Within LDA (VWN), Th3P4-type hafnium(IV) nitride (uniaxially strained by +3% along [110]) is found to have a calculated Eg of 0.91 eV. In the lab, unstrained Hf3N4 (I-43d) shows a band gap of 1.8 eV (at an unstated temperature, by x-ray absorption and emission).
Ga5Al2As4Sb3 [R3m] (-1% biaxial strain in the (10-10) plane) was studied in r²SCAN+D4, where its calculated Eg equals 0.00 eV.
Sr2Hf3O8 [C2/m] (at 4.5 GPa) was studied in evGW@r²SCAN, where its calculated Eg equals 7.20 eV.
Within r²SCAN, hexagonal close-packed barium (hcp (A3) input geometry) is found to have a calculated Eg of 0.00 eV. When Ba (bcc, Im-3m) is measured, the band gap is 0 eV (a metal, no gap).
Within MGGAC, ordered Sr0.5Ca0.5Al2O4 [F-43m, #216] is found to have a calculated Eg of 4.68 eV.
Within GW (G0W0@r²SCAN), ordered Cs1.5Rb0.5SbF5 [Amm2, #38] is found to have a calculated Eg of 7.75 eV.
TaTi2Al4 [I4/mmm, #139] was studied in r²SCAN+SOC, where its calculated Eg equals 0.00 eV.
c-boron arsenide (uniaxially strained by +3% along [001]) was studied in AM05, where its calculated Eg equals 0.88 eV. When unstrained BAs (zincblende, F-43m) is measured, the band gap is 1.83 eV (single crystal, UV-Vis transmission).
Within HISS, Hf5Hg [P4/mmm] is found to have a calculated Eg of 0.00 eV.
BeSe (beryllium selenide) [P42/mnm, #136] was studied in HSE06, where its calculated Eg equals 3.74 eV. In the lab, BeSe (F-43m) shows a band gap of 4.2 eV.
Within HSEsol, BaMgAg [P4/nmm, #129] is found to have a calculated Eg of 0.00 eV.
BP (boron phosphide) [R-3m, #166] was studied in evGW0@PBEsol, where its calculated Eg equals 1.49 eV. In the lab, BP (F-43m) shows a band gap of 2.2 eV (powder, optical spectroscopy).
Sc2SbBi [P63/mmc, #194] (biaxial ε∥ = +0.5%, (0001) plane) was studied in r²SCAN, where its calculated Eg equals 0.00 eV.
CaCu2SiS4 [I-42m, #121] was studied in RS-DDH, where its calculated Eg equals 3.16 eV.
Within QSGW, CoSnF6 [R-3, #148] is found to have a calculated Eg of 7.39 eV.
In3BN2As2 [Cm] was studied in HSE06, where its calculated Eg equals 0.00 eV.
ordered Ge0.5Si3.5C [R3m, #160] (pressure: 6 GPa) was studied in HSE12s, where its calculated Eg equals 0.00 eV.
Within rVV10, Ti2GeAsTe2 [P-4m2, #115] is found to have a calculated Eg of 0.00 eV.
V4WAl [P4/mmm, #123] was studied in HISS, where its calculated Eg equals 0.00 eV.
K5AuAs2 [R-3m, #166] was studied in TPSSh, where its calculated Eg equals 1.38 eV.
GeSi5 [P3m1, #156] was studied in r²SCAN, where its calculated Eg equals 0.73 eV.
Within HSE03, TaZr3C4 [Pm-3m, #221] is found to have a calculated Eg of 0.00 eV.
Ag2CdGeS4 [I-4, #82] (biaxial ε∥ = +2.25%, (001) plane) was studied in LDA, where its calculated Eg equals 0.66 eV. Experimentally, unstrained Ag2CdGeS4 (orthorhombic) has a band gap of 2.32 eV.
Cs2BaCa2Se4 [C2/m, #12] was studied in r²SCAN, where its calculated Eg equals 2.59 eV.